First-principles data

Q: What does DFT-r2SCAN give for the titanium telluride Ti7Te (#225)?
A: The average volume per atom is 17 Å^3/atom.

Task: estimate the r2SCAN+rVV10 result for the potassium silver niobium selenide KAg2NbSe4 (#40).
Answer: average volume per atom 29 Å^3/atom

Q: What does DFT-r2SCAN give for Mg16Si8C (#6) (treated as non-magnetic)?
A: The average volume per atom is 19 Å^3/atom.

Q: What does r2SCAN+rVV10 give for the cesium tantalum sulfide CsTaS3 (#186)?
A: The average volume per atom is 27 Å^3/atom.

Task: estimate the DFT-r2SCAN result for Zr7Ta8ZnC16 (P-1).
Answer: average volume per atom 12 Å^3/atom

Task: estimate the DFT-r2SCAN result for YRhCd2 intermetallic (#63).
Answer: average volume per atom 21 Å^3/atom

Q: What does HSE06+D3 give for Mg2TeBr2 (#166)?
A: The average volume per atom is 25 Å^3/atom.

Task: estimate the DFT-PBEsol result for dichromium carbide (#58).
Answer: average volume per atom 10 Å^3/atom

Task: estimate the r2SCAN+rVV10 result for the potassium niobium sulfide K3NbS4 (#62).
Answer: average volume per atom 29 Å^3/atom

Q: What does r2SCAN+rVV10 give for TlAlI4 (P21/c)?
A: The average volume per atom is 41 Å^3/atom.

Task: estimate the r2SCAN+U+rVV10 result for manganese metagermanate (#15).
Answer: average volume per atom 12 Å^3/atom
In the lab, MnGeO3 (Pbca) shows a volume of 12.20 Å³/atom (diffraction).

Task: estimate the DFT-HSE06 result for the lithium neodymium oxide LiNdO2 (#14).
Answer: average volume per atom 12 Å^3/atom

Q: What does DFT-r2SCAN give for calcite-type gallium borate?
A: The average volume per atom is 9 Å^3/atom.
Measurements on it find a volume of 8.53 Å³/atom (100 K, diffraction).

Q: What does r2SCAN+rVV10 give for the manganese titanium selenide Mn2TiSe6 (#164)?
A: The average volume per atom is 21 Å^3/atom.

Q: What does DFT-PBEsol give for La5Bi3 intermetallic (#193)?
A: The average volume per atom is 33 Å^3/atom.

Q: What does DFT-r2SCAN give for HfWTc2 intermetallic (#225)?
A: The average volume per atom is 16 Å^3/atom.

Task: estimate the DFT-r2SCAN result for Cs8PbMg3(SeO4)8·24H2O (#2).
Answer: average volume per atom 13 Å^3/atom

Q: What does r2SCAN+rVV10 give for Th2Os2Ga (C2/c)?
A: The average volume per atom is 22 Å^3/atom.

Task: estimate the DFT-PBEsol result for the platinum thallium arsenide Pt5TlAs (#123).
Answer: average volume per atom 16 Å^3/atom

Task: estimate the DFT-r2SCAN result for YZr4Ru5 intermetallic (#166).
Answer: average volume per atom 18 Å^3/atom

Q: What does r2SCAN+rVV10 give for the tungsten indium tin sulfide WIn31Sn16S16 (#3)?
A: The average volume per atom is 30 Å^3/atom.

Q: What does DFT-HSE06 give for the magnesium beryllium phosphide MgBe2P2 (#164)?
A: The average volume per atom is 14 Å^3/atom.

Task: estimate the DFT-r2SCAN result for the zirconium tantalum carbide ZrTa2C3 (#71).
Answer: average volume per atom 12 Å^3/atom

Task: estimate the r2SCAN+rVV10 result for Sb4Te2S (#166).
Answer: average volume per atom 30 Å^3/atom